Computed values

* NbSbBr [P3m1]: PBEsol theoretical band-gap energy 0.00 eV
* ordered SrZr0.5Hf0.5O3 [Amm2], under an applied pressure of 2 GPa: AM05 hole effective mass (harmonic mean over directions) 1.273 m_0
* marcasite-type FeP2, (001) biaxial strain, ε = +4.5%: r2SCAN mean atomic volume 13.5 Å³ per atom
* In2PI [P-6m2]: rev-vdW-DF2 cell length a 4.213 Å, cell length c 19.85 Å, density 4.218 g/cc, mean nearest-neighbour distance 2.819 Å, shortest I nearest-neighbour distance 3.138 Å, distance from I to its farthest first-shell neighbor 3.138 Å
* K2PdC2 [P-3m1], -2.25% biaxial strain in the (10-10) plane: PBEsol (remark: doubtful) average electronic part of the relative permittivity 6.307, directionally averaged long-wavelength refractive index 2.511
* ordered Hf0.25Zr0.25Ti0.5O2 [Pmmm], (001) biaxial strain, ε = -1%: PBE cell length a 3.093 Å, b-axis lattice constant 6.666 Å, cell length c 6.795 Å, density 5.850 g/cc, mean nearest-neighbour distance 2.006 Å, shortest O nearest-neighbour distance 1.960 Å
* GeSi3 [C2/m]: SCAN theoretical band-gap energy 0.76 eV
* BaTaSbO6 [F-43m], on the lattice of SrTaSbO6: LAK theoretical direct band gap 3.855 eV
* VMnP2S6 [C2]: r2SCAN+rVV10 (remark: doubtful: it includes the strain energy of another functional's geometry) formation energy -0.80 eV per atom
* CsCl-type NiAl: LDA mean atomic volume 11.4 Å³ per atom [experiment: volume = 11.96 Å³/atom (diffraction)]
* ordered K0.5Li0.5Se [P63/mmc]: PET-OMat-S (machine-learned potential) formation energy -0.79 eV per atom
* 2H-WSe2, (0001) biaxial strain, ε = +1.5%: PBE+D3(BJ) (remark: without LO-TO splitting) highest-frequency Γ mode without LO–TO splitting 301 cm⁻¹ [experiment: unstrained WSe2 (P63/mmc): highest zone-centre phonon = 310 cm⁻¹ (resonant Raman scattering)]
* In2AlN3 [Cmc21], (100) biaxial strain, ε = -0.8%: PW91 CBM effective mass 0.12 m_0
* K2Zn3N2Te [P6/mmm]: LDA theoretical band-gap energy 0.83 eV
* TaNbC [P-3m1], (11-20) biaxial strain, ε = +1.5%: PET-OMat-S (machine-learned potential) lowest optical phonon frequency at Γ (imaginary shown as negative) 52.44 cm⁻¹
* monoclinic HfO2, ε_[100] = -1.5%, uniaxial: PBE strain energy 1.997 meV/atom, uniaxial stress (tension positive) -3.400 GPa